DFT results

NiSi (Pmmn) / DFT (LDA) / computed band gap 0.00 eV; vs measured: NiSi (Pnma): band gap 0 eV (a metal, no gap)
ZrNi2SiGe (#123), 2:2 superlattice / SevenNet-l3i5 (machine-learned potential) / energy of formation -0.70 eV/atom
TiSiO4 (#109) / DFT-PBEsol / hole mass (harmonic mean over directions) 1.539 m_e
MoWRhCo (#47), 1:1 superlattice / r²SCAN+rVV10 / energy of formation 0.01 eV/atom
SrCaMg2Cu4 (#123), 1:1 superlattice / PBEsol+D3 / density of states within about 0.4 eV of the Fermi level 0.440 states/eV per atom
TiAu5 (#65) / PET-OMat-S (machine-learned potential) / elastic Debye temperature 160.1 K
ZrTiPt2Ni2Cd2 (P-4m2), 2 + 2 superlattice / DFT-PBEsol / density 11.68 g/cm³ / mean distance to the nearest neighbour 2.739 Å / lattice constant a 4.121 Å / lattice constant c 14.60 Å / mean distance from Ti to its 12 nearest neighbours 2.781 Å / mean distance from Zr to its 12 nearest neighbours 2.832 Å
Co2AsTe2, two-dimensional crystal, two monolayers stacked with a 180° twist, tellurium above cobalt / DFT (LDA) / density of states within about 0.2 eV of the Fermi level 0.622 states/eV per atom / binding energy of the two layers 0.287 J/m²